Calculations on O₃SnZn (R32) (input symmetry: R32, No. 155) with rigid-ion Morse (force field) yield a lowest zone-centre optic mode frequency (negative when imaginary) of 113.9 cm^-1.
With rev-vdW-DF2, we obtain for Se₄SnTa (P2/m) (remark: without LO-TO splitting) a maximum zone-center phonon frequency (no LO-TO splitting) of 207 cm^-1.
With GFN1-xTB (tight binding), we obtain for AsIn₅P₄ (I-4m2) (under biaxial strain of -0.75% in the (001) plane) a strain energy Es of 0.710 meV atom⁻¹ and an average in-plane normal stress (+ tensile, − compressive) of -0.556 GPa.
With LAK, we obtain for GePdPt₅Si₅ (Pmm2) a D(E) averaged from about 0.4 eV below to about 0.4 eV above EF of 0.152 states/eV per atom.
With GGA-PBE, we obtain for O₇Sc₂SiZr (Cmc2₁) a calculated lowest direct bandgap of 2.327 eV.
With r2SCAN meta-GGA, we obtain for Co₄GaGeMn₂ (R-3m) (remark: doubtful: it includes the strain energy of another functional's geometry) a ΔHf of -0.28 eV per atom.
Calculations on IrAgCuIn (Pmmm) (-0.75% biaxial strain in the (001) plane) with PET-MAD-S 1.6 (machine-learned potential) yield a volume of 15.5 Å^3/atom.
With revPBE, we obtain for Al2GeSiO7 (Cm) (remark: doubtful: it includes the strain energy of another functional's geometry) a ΔHf of -2.27 eV per atom.
Calculations on GeSi (I-4m2) (at 2 GPa) with GGA-PBEsol yield a D(E) averaged from about 0.2 eV below to about 0.2 eV above EF of 0.354 states/eV per atom, an average band velocity magnitude at EF of 13.36 10⁵ m/s and an enthalpy relative to the wurtzite phase of 126.6 meV atom⁻¹.
With GGA-PBE, we obtain for Ge₂SiSn (Cm) an a of 15.51 Å, a b of 4.162 Å, a lattice parameter c of 9.967 Å, a density ρ of 4.700 g/cm3, a ⟨dNN⟩ of 2.492 Å and a conventional-cell β of 105.8 degrees.
Calculations on Co₉TaTiW (P4mm) with GGA-PBEsol yield a volume of 11.2 Å^3/atom.
With WC, we obtain for Nb2Co2CuAg (Pmma) (+1.5% shear strain between [100] and [010]) a D(E) averaged from about 0.4 eV below to about 0.4 eV above EF of 1.288 states/eV per atom, a spin polarization near the Fermi level of -2.94 % and a max. atomic spin moment ms of 0.532 Bohr magnetons.
With GGA-PBE, we obtain for AgPtSn₂ (P-3m1) a lowest zone-centre optic mode frequency (negative when imaginary) of 67.39 cm^-1.
With LAK, we obtain for AlBNSb (Cm) a D(E) averaged from about 0.2 eV below to about 0.2 eV above EF of 0.189 states/eV per atom.
With GGA-PBE, we obtain for ZnGeN2 (P3m1) a volume of 12.0 Å^3/atom. Experiment gives ZnGeN2 (Pna21) a volume of 11.40 Å³/atom (diffraction).
Calculations on Ge₇Se₈Sn (Cm) with r2SCAN meta-GGA yield a me* of 0.23 m_e.
With DFT-LDA, we obtain for h-BN (under biaxial strain of -0.75% in the (0001) plane) a strain energy Es of 3.652 meV atom⁻¹ and an average in-plane normal stress (+ tensile, − compressive) of -8.831 GPa.
With GGA-PBE, we obtain for Al₂Ga₂Sr (P-3m1) (remark: without LO-TO splitting) a maximum zone-center phonon frequency (no LO-TO splitting) of 244 cm^-1.
Calculations on rocksalt CTi (Fm-3m) (+1.5% (001) biaxial strain, out-of-plane dimension fixed) with PET-OMat-S (machine-learned potential) yield a strain energy Es of 7.986 meV atom⁻¹ and an average in-plane normal stress (+ tensile, − compressive) of 8.025 GPa.
Calculations on HfNb2V3N6 (P3m1) with GGA-PBE yield an a of 2.919 Å, a lattice parameter c of 16.04 Å, a density ρ of 8.432 g/cm3, a ⟨dNN⟩ of 2.136 Å, a minimum distance from Hf to its nearest neighbors of 2.220 Å and a largest Hf–ligand distance in the first coordination shell of 2.235 Å.
With GGA-PBEsol, we obtain for Cd₂Mn₂SeTe₃ (Cm) a ΔHf of -0.16 eV per atom.
With PET-MAD-S 1.6 (machine-learned potential), we obtain for Bi₂PbSi (R3m) a lowest zone-centre optic mode frequency (negative when imaginary) of 24.29 cm^-1.
With GGA-PBEsol, we obtain for LiZn (R-3m) (at 3 GPa) an a of 2.646 Å, a lattice parameter c of 13.34 Å, a density ρ of 4.452 g/cm3, a ⟨dNN⟩ of 2.646 Å, a minimum distance from Zn to its nearest neighbors of 2.646 Å and a largest Zn–ligand distance in the first coordination shell of 2.698 Å.
Calculations on TiSiC2 (P3m1) (+0.8% biaxial strain in the (0001) plane) with PET-OMAD-S (machine-learned potential) yield a volume of 11.7 Å^3/atom.
With GGA-PBEsol, we obtain for CCr₂HfN₂ (I4/mmm) (remark: not the ground state) a ΔHf of -0.60 eV per atom.
With GGA-PBEsol, we obtain for FeO (Fm-3m) (+1% biaxial strain in the (001) plane, other dimensions held) a calculated energy band gap of 0.00 eV.
Calculations on inverse spinel MgGa2O4 (Imma) with HSE06@PBE yield a calculated lowest direct bandgap of 4.460 eV.
With HSE06@PBE, we obtain for a sheet of BiS₃Sb (biaxially strained in plane by +1.6%) a calculated lowest direct bandgap of 1.739 eV.
Calculations on TaNbSb2O10 (Pm) with GGA-PBEsol yield a me* of 0.54 m_e.
Calculations on AlAsAu₃Cd₃ (Pmm2) (lattice fixed to that of Pt₃Cd₃AlAs) with GGA-PBEsol yield a ⟨dNN⟩ of 2.749 Å and an average distance from the Au site to its first coordination shell of 2.858 Å.
Calculations on Ge₄TaV (Pmc2₁) (under uniaxial strain of +2% in the [001] direction) with r2SCAN meta-GGA yield a largest Ta–ligand distance in the first coordination shell of 2.932 Å and a strain averaged over the two transverse directions of -0.537 %.
With SevenNet-l3i5 (machine-learned potential), we obtain for KLaTi2O6 (Pmm2) a volume of 12.3 Å^3/atom.